Crystal	Space group	Case	Functional	Remark	Magnetic moment [Bohr magnetons per atom]	measured
cubic AlCoMn2	F-43m, cubic	+3% biaxial strain in the (110) plane	r²SCAN+rVV10	doubtful: the run may have ended in a false, metastable or unconverged electronic or spin state	2.00	unstrained AlCoMn2 (F-43m): saturation moment per atom 0.4825 μB (polycrystal, spontaneous magnetisation from isotherms at 2 K up to 10 T)
orthorhombic Ni3Rh2	Immm, orthorhombic	-0.5% biaxial strain in the (100) plane	optB88-vdW	-	0.37	-